| Formula | Symmetry | System | Method | Remark | Volume [Å³/atom] | measured |
|---|---|---|---|---|---|---|
| Cd3 S2 Sn2 Te3 | No. 160 | - | r²SCAN | - | 26.5 | - |
| α-AgGaO2 | R-3m | +1.6% uniaxial strain along [0001] | LAK | - | 12.7 | unstrained AgGaO2 (Pna21): volume = 13.59 Å³/atom (293 K, diffraction) |
| C6H8O2 | C2/c | - | PET-OMat-S+D3(BJ) (machine-learned potential) | - | 8.8 | volume = 9.31 Å³/atom (150 K, diffraction) |
| Sc4ZrNi5 | P4/mmm | - | MACE-MPA-0 (machine-learned potential) | - | 16.2 | - |
| Sc2Se2Te | Immm | +0.5% biaxial strain in the (001) plane | PBEsol | - | 26.0 | - |
| In2O2Te | I4/mmm | - | PBEsol | - | 17.3 | - |
| Br4 Cs2 F2 Sn1 | No. 12 | - | HSE06 | - | 35.4 | - |
| Co4 Pd1 | No. 87 | - | PET-OMat-S (machine-learned potential) | - | 11.9 | - |
| Co3 Cu2 | No. 166 | - | EAM (force field) | - | 11.4 | - |
| F6 Tl1 U1 | No. 148 | - | SevenNet-0 (machine-learned potential) | - | 18.9 | - |
| MgSnBi2 | I-42d | at 1.5 GPa | mBEEF | - | 36.1 | - |
| Mg1 Pt1 Rh1 Sc1 | No. 216 | - | MACE-MPA-0 (machine-learned potential) | - | 16.2 | - |
| Ge1 Hf1 Pt1 | No. 62 | +1.5% (010) biaxial strain | vdW-DF3-opt1 | - | 16.8 | - |
| Li1 Mn1 Pd2 | No. 225 | - | MACE-MPA-0 (machine-learned potential) | - | 14.4 | - |
| Al4 Co2 Ni3 Pt3 | No. 6 | at 5 gigapascals | EAM (force field) | doubtful: it relaxed to a cell whose proportions differ from the given one's by over 8% | 13.0 | - |
| ZrICl | P1 | P1 order | PET-MAD-S 1.6+D3(BJ) (machine-learned potential) | - | 28.1 | - |
| Ru1 Zn5 Zr1 | No. 123 | - | r²SCAN | - | 16.7 | - |
| NiAuAgIn | I-4m2 | at 6 GPa | LDA | - | 15.0 | - |
| O6 Pb3 W1 | No. 225 | at 1.5 gigapascals | PBEsol | - | 15.5 | - |
| Al4 Au1 Ni7 | No. 6 | - | r²SCAN+rVV10 | - | 11.8 | - |
| Co10 Nb1 W1 | No. 149 | at 3 gigapascals | r²SCAN | - | 11.4 | - |
| Fe1 In1 Ir2 | No. 225 | - | PBEsol | - | 14.9 | - |
| Co5 Pt1 Ta1 Ti1 | No. 25 | - | HSE06 | - | 11.9 | - |
| Hg1 Pb1 Te4 Zn2 | No. 156 | - | PET-MAD-S 1.6 (machine-learned potential) | - | 34.2 | - |